When ordered Ga0.4Al0.6As (R3m) is calculated with PBE, the V/N is 23.8 Å³ per atom. We ran LDA on CaPd2Si2 (I4/mmm) (under an applied pressure of 6 GPa) and found that its V/N is 16.0 Å³ per atom. We ran PBEsol on HfGeO4 (hafnium germanate) (P-4m2) and found that its ΔH_f is -2.43 eV per atom. We ran PBE on ordered Hf0.5Ti0.5FeH (Amm2) and found that its ΔH_f is -0.20 eV per atom. When NiHfO3 (R-3) is calculated with AM05, the average electron effective mass is 2.16 m_0. When Ruddlesden–Popper Sr3V2O7 (I4/mmm) is calculated with PBE+U, the net magnetization is 0.00 μB/atom. When C15 ZrV2 (Fd-3m) is calculated with r²SCAN+rVV10, the DOS near E_F (about ±0.2 eV) is 2.016 states/eV per atom. We ran PET-OMat-S (machine-learned potential) on Rb4S4W (P-43m) and found that its V/N is 35.3 Å³ per atom. We ran PBE+D3(BJ) on hcp Ag (P63/mmc) (+1.5% biaxial strain in the (0001) plane) and found that its V/N is 17.3 Å³ per atom. As measured, unstrained Ag (P63/mmc) has a volume of 17.81 Å³/atom (diffraction). When Mg2SSe (P4/mmm) (+1.5% uniaxial strain along [110], other dimensions held) is calculated with r2SCAN, the calculated band gap is 2.75 eV. When wurtzite silicon carbide (+2.4% (10-10) biaxial strain, out-of-plane dimension fixed) is calculated with AM05, the softest optical mode frequency at q = 0 (negative if unstable) is 251.7 cm-1. When Mo2VReS8 (P-6m2) (-2% biaxial strain in the (0001) plane) is calculated with PBE+D3(BJ), the lattice parameter a is 3.088 Å, the unit-cell edge length c is 23.93 Å, the crystal density is 5.758 g/cm3, the average nearest-neighbor distance ⟨d_NN⟩ is 2.374 Å, the minimum first-shell distance around S is 2.325 Å and the longest S bond length in the first coordination shell is 2.397 Å. We ran optB88-vdW on ZnMnTe2 (Pmmm) (+0.75% biaxial strain in the (010) plane) and found that its V/N is 24.1 Å³ per atom. When Cs2AuF4 (I4/mmm) is calculated with LDA (remark: doubtful: it includes the strain energy of another functional's geometry), the ΔH_f is -2.25 eV per atom. When AuLaO2 (R-3m) (lattice parameters set to LaAgO2 values) is calculated with PBE (remark: doubtful), the average nearest-neighbor distance ⟨d_NN⟩ is 2.154 Å and the average nearest-neighbor distance at the 2-coordinate Au site is 2.056 Å. When CaPb2 (P6_3/mmc) (biaxial ε_∥ = -1%, (0001) plane) is calculated with LDA, the DOS near E_F (about ±0.2 eV) is 0.464 states/eV per atom, the energy difference ΔE with respect to the unstrained lattice is 2.444 meV atom⁻¹ and the half-trace of the in-plane stress tensor (compression negative) is -1.327 GPa. We ran PET-OMAD-S (machine-learned potential) on ordered Zr0.25Ti0.75Si (Pm) (ε_[100] = -2.4%, uniaxial) and found that its energy difference ΔE with respect to the unstrained lattice is 7.638 meV atom⁻¹ and its tension-positive uniaxial stress is -6.756 GPa. When CHfN4Ti4 (Imm2) is calculated with LDA, the DOS near E_F (about ±0.2 eV) is 0.359 states/eV per atom. We ran PBE on Mg6Se5Te (P3m1) and found that its bulk elastic modulus is 42 GPa. We ran PBE on ordered AgTa0.5Nb0.5O3 (R3) (biaxial ε_∥ = +3.6%, (0001) plane) (remark: doubtful) and found that its hole conductivity effective mass (directional harmonic mean) is 3.096 m_0. When NaLiCl2 (P4/mmm) (-1.5% biaxial strain in the (001) plane) is calculated with B3LYP, the calculated smallest direct gap is 7.255 eV. We ran PET-MAD-S 1.6 (machine-learned potential) on ordered AlSb0.25As0.75 (P-43m) (+2.25% (001) biaxial strain, out-of-plane dimension fixed) and found that its energy difference ΔE with respect to the unstrained lattice is 9.926 meV atom⁻¹ and its half-trace of the in-plane stress tensor (compression negative) is 2.831 GPa. We ran PBEsol on Ag3Cu3Sn2 (Pm) (biaxial ε_∥ = -3%, (001) plane) and found that its DOS near E_F (about ±0.2 eV) is 0.269 states/eV per atom, its energy difference ΔE with respect to the unstrained lattice is 13.09 meV atom⁻¹ and its half-trace of the in-plane stress tensor (compression negative) is -3.374 GPa. When ordered GaP0.25Sb0.75 (Amm2) is calculated with PBE, the lattice parameter a is 4.275 Å, the lattice parameter b is 8.554 Å, the unit-cell edge length c is 12.09 Å, the crystal density is 5.073 g/cm3 and the average nearest-neighbor distance ⟨d_NN⟩ is 2.546 Å. When Ba3ZrTi2O9 (P4/mmm) is calculated with rigid-ion Morse (force field), the V/N is 13.5 Å³ per atom. We ran SevenNet-l3i5 (machine-learned potential) on CuAu-type In0.5Ga0.5As and found that its softest optical mode frequency at q = 0 (negative if unstable) is 68.53 cm-1. We ran LDA on L10 FePt (P4/mmm) (at 20 GPa) and found that its net magnetization is 1.51 μB/atom. Experiment gives FePt (P4/mmm) at ambient pressure a net moment of 1.7 μB/atom. When O7ScSi2Y (C2) is calculated with LDA, the calculated band gap is 4.50 eV. We ran HSE06@PBE on wurtzite GaSb (P63mc) and found that its calculated band gap is 0.67 eV. Experiment gives GaSb (P63mc) a band gap of 0.84 eV (nanostructure, monochromated valence EELS onset). We ran MACE-MPA-0 (machine-learned potential) on MnB2 (P6/mmm) (-3.6% biaxial strain in the (11-20) plane, other dimensions held) (remark: not the ground state) and found that its softest optical mode frequency at q = 0 (negative if unstable) is 406.2 cm-1. We ran PBEsol on GaNaTe2 (P4/mmm) (remark: doubtful) and found that its DOS near E_F (about ±0.4 eV) is 0.422 states/eV per atom. When hcp Sc (P63/mmc) is calculated with LDA, the softest optical mode frequency at q = 0 (negative if unstable) is 133.8 cm-1.